DFT results

vdW-DF3-opt1 run on Al1 As1 O4 [No. 65] finished: volume = 9.2 Å³ per atom; vs experimental value: Al1 As1 O4 (P3121): volume = 13.66 Å³/atom (diffraction)